DFT results

MnPd2Al (I4/mmm); PET-OMat-S (machine-learned potential) (remark: not the ground state); average volume per atom 15 Å³ per atom
β-GaAlO<sub>3</sub> (C2/m); PBEsol; average volume per atom 10 Å³ per atom
CoNi<sub>4</sub>Si<sub>10</sub> (Immm), -1% biaxial strain in the (100) plane; PET-OMat-S (machine-learned potential); average volume per atom 13 Å³ per atom
PtTe (R-3m); PBE+D3(BJ); average volume per atom 22 Å³ per atom; vs experimental value: volume 22.65 Å³/atom (diffraction)